r2SCAN+rVV10 run on HgTlSb (P63/mmc) finished: volume = 30 Å³ per atom
vdW-DF3-opt2 run on Ra3Sn2Te2 (R-3m) finished: volume = 42 Å³ per atom
hybrid DFT (HSE06) run on Nb₂Pt₃Se₈ (Pbam) finished: volume = 23 Å³ per atom
DFT (r2SCAN) run on Zn4In2O7 (P63/mmc) finished: volume = 13 Å³ per atom
DFT (r2SCAN) run on LiPa7As4S12 (P1) finished: volume = 25 Å³ per atom
DFT (r2SCAN) run on LuNiGa₄ (Cmcm) finished: volume = 16 Å³ per atom
DFT (r2SCAN) run on NbZnB₄ (Immm) finished: volume = 9 Å³ per atom
r2SCAN+rVV10 run on K₂TiOF₄ (P4mm) finished: volume = 16 Å³ per atom
r2SCAN+rVV10 run on Li2PbSn2 (I4/mmm) finished: volume = 22 Å³ per atom
DFT (r2SCAN) run on Sr₂Ca₆P (Fm-3m) finished: volume = 42 Å³ per atom
r2SCAN+rVV10 run on Ho₄Sn₃S₁₂ (R3c) finished: volume = 22 Å³ per atom
r2SCAN+rVV10 run on Hf₃Cl₁₀ (C2/m) finished: volume = 30 Å³ per atom
DFT (r2SCAN) run on Zr₃TiPb₂C₂ (P3m1) finished: volume = 18 Å³ per atom
DFT (r2SCAN) run on Zr₃NbBe₃Si₃ (Amm2) finished: volume = 15 Å³ per atom
DFT (r2SCAN) run on RbNa₂HF₂ (I-4m2) finished: volume = 17 Å³ per atom
DFT (r2SCAN) run on Li₂TiS₂ (P-3m1) finished: volume = 16 Å³ per atom
r2SCAN+rVV10 run on CaHfS3 (Cmcm) finished: volume = 21 Å³ per atom
DFT (PBE) run on LuRhAl₅ (P4/mmm) finished: volume = 18 Å³ per atom
DFT (r2SCAN) run on AcHO (Pnma) finished: volume = 17 Å³ per atom
r2SCAN+rVV10 run on Ti₃O₅ (C2/m) finished: volume = 11 Å³ per atom [observed: Ti3O5 (Cmcm): volume = 10.77 Å³/atom (diffraction)]
DFT (r2SCAN) run on Cs3GaTe3 (P63/m) finished: volume = 56 Å³ per atom
DFT (r2SCAN) run on NaYNi2O4 (P4/mmm) finished: volume = 11 Å³ per atom
DFT (r2SCAN) run on HBO₂ (Cc) finished: volume = 7 Å³ per atom [observed: HBO2 (P21/c): volume = 8.79 Å³/atom (183 K, diffraction)]
DFT (r2SCAN) run on L12 NbRu₃ finished: volume = 15 Å³ per atom
HSE06+D3 run on ZrTe₃Cl₆ (P2) finished: volume = 29 Å³ per atom
DFT (r2SCAN) run on RaAgAu (Pmmm) finished: volume = 31 Å³ per atom
DFT (r2SCAN) run on Li₂RuSi₃ (R3m) finished: volume = 14 Å³ per atom
DFT (r2SCAN) run on Li2Tl2SiO4 (C2) finished: volume = 16 Å³ per atom
DFT (PBEsol) run on YScS₃ (Cmcm) finished: volume = 20 Å³ per atom
DFT (r2SCAN) run on KAlBr₄ (P2₁2₁2₁) finished: volume = 37 Å³ per atom
rev-vdW-DF2 run on Ca₂InSbSe₄ (Cmmm) finished: volume = 27 Å³ per atom
DFT (PBEsol) run on SrZnGeO₄ (I-4) finished: volume = 14 Å³ per atom